Calculated properties

* tetragonal Pd2AuZn3 intermetallic (P4/mmm), ε_biax = +1.5% in the (001) plane: DFT (PBEsol) (remark: without LO-TO splitting) ω_max(Γ) 201 1/cm
* rhombohedral MgBiO3 (magnesium bismuth oxide) (R-3), +2% equibiaxial strain in (10-10), other strain components zero: HSE06 hybrid DFT computed E_gap 1.78 eV
* D03 Fe3Ga (Fm-3m): r2SCAN+rVV10 electronic DOS in a window of about ±0.2 eV centered on the Fermi energy 0.949 states/eV per atom, average Fermi velocity 2.892 10⁵ m/s, spin polarization P close to the Fermi level -65.47 %, highest spin moment of any atom 2.678 μB; vs observed: ordered moment = 2.5 μB (for Fe)
* cubic Sc2HgIn intermetallic (Fm-3m): r2SCAN+SOC electronic DOS in a window of about ±0.2 eV centered on the Fermi energy 0.863 states/eV per atom, average Fermi velocity 2.773 10⁵ m/s
* CuAu-ordered GaAlN2 (P-4m2), +2.25% shear strain between [100] and [001]: r2SCAN meta-GGA strain energy 3.030 meV/atom, τ_shear 3.949 GPa
* orthorhombic Ba2SrO3 (barium strontium oxide) (Cmcm): r2SCAN meta-GGA mean electronic dielectric constant ε_∞ 4.038, n_avg (long-wavelength limit, mean over directions) 2.009
* TaNi5 (P-62m): HSE06 hybrid DFT V/N 11.5 A^3/atom
* trigonal RbNaTeBr6 (P312): r2SCAN meta-GGA mean electronic dielectric constant ε_∞ 3.187, n_avg (long-wavelength limit, mean over directions) 1.785, n_e − n_o -0.087
* tetragonal LiCa2PO (P4/mmm): HSE06 hybrid DFT computed minimum vertical band gap 1.226 eV
* tetragonal InSn2 intermetallic (I4/mmm): r2SCAN meta-GGA V/N 27.1 A^3/atom
* tetragonal TiSiC2 (P-4m2): DFT (PBEsol) directionally averaged hole effective mass (harmonic mean) 1.182 m_0, G_VRH 57.26 GPa, Young's modulus (Voigt–Reuss–Hill average) 156.0 GPa, elastic stiffness c11 357.9 GPa, elastic stiffness c12 67.38 GPa
* trigonal CdZn5Se6 (cadmium zinc selenide) (P3m1), keeping the MgZn5Se6 lattice: DFT (PBEsol) computed minimum vertical band gap 0.913 eV; vs observed: unstrained CdZn5Se6 (alloy, F-43m): band gap = 2.43 eV (295 K, free-exciton photoluminescence)
* tetragonal MoAlC (molybdenum aluminum carbide) (P4/nmm), keeping the NbAlC lattice: LAK electronic DOS in a window of about ±0.2 eV centered on the Fermi energy 0.464 states/eV per atom
* trigonal ordered Sn0.25Si0.25Ge0.5 (P3m1), at 1.5 GPa: PET-OMat-S (machine-learned potential) V/N 25.2 A^3/atom
* tetragonal V5Al intermetallic (P4/mmm): r2SCAN meta-GGA electronic DOS in a window of about ±0.2 eV centered on the Fermi energy 0.954 states/eV per atom
* monoclinic Sr2Ag3Al intermetallic (Cm): DFT (PBEsol) ΔH_f -0.27 eV per atom
* rhombohedral MgCdCo2O4 (magnesium cadmium cobalt oxide) (R3m): r2SCAN+rVV10 (remark: not the ground state) electronic DOS in a window of about ±0.2 eV centered on the Fermi energy 0.258 states/eV per atom, spin polarization P close to the Fermi level -94.09 %, highest spin moment of any atom 2.524 μB
* tetragonal CuO (copper oxide) (P4_2/mmc): PET-MAD-S 1.6 (machine-learned potential) (remark: without LO-TO splitting) ω_max(Γ) 544 1/cm; vs observed: CuO (monoclinic (tenorite), C2/c): highest zone-centre phonon = 625 cm⁻¹ (powder, 300 K, Raman spectroscopy)
* tetragonal La2IrGaSb (lanthanum iridium gallium antimonide) (P4/mmm): MACE-MPA-0 (machine-learned potential) G_VRH 26.54 GPa, Young's modulus (Voigt–Reuss–Hill average) 70.12 GPa, elastic stiffness c11 104.6 GPa, elastic stiffness c12 44.03 GPa, elastic stiffness c13 29.33 GPa, elastic stiffness c33 183.6 GPa
* monoclinic ordered Cs0.4Li0.6At (C2/m): optB88-vdW electron effective mass m* 0.25 m_0
* trigonal Cu2ZrP2 (copper zirconium phosphide) (P-3m1), [0001] axis strained uniaxially by +4.5%: MS-PBEl electronic DOS in a window of about ±0.2 eV centered on the Fermi energy 0.160 states/eV per atom, strain energy 15.50 meV/atom, uniaxial stress (tension positive) 7.958 GPa
* rhombohedral Ti3Ru4Ir intermetallic (R-3m): PET-MAD-S 1.6 (machine-learned potential) ΔH_f -0.56 eV per atom
* scheelite-type ScVO4 (I4_1/a), ε_biax = -1.5% in the (001) plane: vdW-DF2 strain energy 4.631 meV/atom, direction-averaged in-plane stress σ_ip (positive for tension) -4.542 GPa
* tetragonal Ta2PdSb3 (tantalum palladium antimonide) (P-4m2): DFT (PBEsol) (remark: without LO-TO splitting) ω_max(Γ) 205 1/cm
* tetragonal SrCo2Sn2 intermetallic (I4/mmm): DFT-LDA ΔH_f -0.27 eV per atom
* tetragonal FeCuN (iron copper nitride) (P4/nmm), at 12 GPa: DFT (PBEsol) V/N 8.9 A^3/atom
* tetragonal SrPdSi3 (strontium palladium silicide) (I4mm): PET-OMAD-S (machine-learned potential) incompressibility 90 GPa
* rhombohedral KNbO3, ε_biax = -1% in the (0001) plane: r2SCAN meta-GGA static dielectric constant κ 37.5; vs observed: unstrained KNbO3 (Amm2): static permittivity = 1000 (component associated with r42)
* cubic K2HfTeO6 (Fm-3m), [001] axis strained uniaxially by -1.2%: r2SCAN+D3(BJ) static dielectric constant κ 15.1
* Ge3Si2C (P3m1), +0.5% biaxial strain in the (10-10) plane: DFT (PBEsol) electronic DOS in a window of about ±0.2 eV centered on the Fermi energy 0.095 states/eV per atom, strain energy 0.556 meV/atom, direction-averaged in-plane stress σ_ip (positive for tension) 0.976 GPa
* tetragonal YNiSiN (P4/nmm), keeping the LaNiSiN lattice: DFT-LDA electronic DOS in a window of about ±0.2 eV centered on the Fermi energy 0.422 states/eV per atom
* SrSnS2 (R-3m): DFT (PBEsol) (remark: without LO-TO splitting) ω_max(Γ) 240 1/cm